Cs2HgSnTe4 (I-42m) by DD-r2SCANH with spin-orbit coupling => calculated band-gap energy 1.35 eV
Ra6TmAc(BO3)6 (R-3, #148) by HSE06 (remark: 4f levels left out) => calculated band-gap energy 5.63 eV
AlW2O6 (P42/mnm, #136) by r2SCAN (remark: without spin-orbit coupling) => calculated band-gap energy 0.06 eV
Be2SnSiP4 (I-4, #82) by r2SCAN => calculated band-gap energy 1.18 eV
Zn6Sn5Sb12 (I-43m, #217) by HSE06 => calculated band-gap energy 0.42 eV
Hf2TaO2N3 (Cmcm, #63) by HSE06 => calculated band-gap energy 3.02 eV
W2MoSe4S2 (R3m, #160) by HSE06+D3 => calculated band-gap energy 0.63 eV
AgAl2AsTe2 (I-4m2, #119) by DD-r2SCANH with spin-orbit coupling => calculated band-gap energy 1.73 eV
Cu2AgSnP7 (P21, #4) by HSE06 => calculated band-gap energy 1.18 eV
InTi2O5 (P2/m, #10) by revTPSS => calculated band-gap energy 1.80 eV
CsIO3 (R3m, #160) by r2SCAN => calculated band-gap energy 3.51 eV; vs measured: band gap 4.2 eV (powder)
Rb5AlO4 (P21/c, #14) by HSE06 => calculated band-gap energy 2.90 eV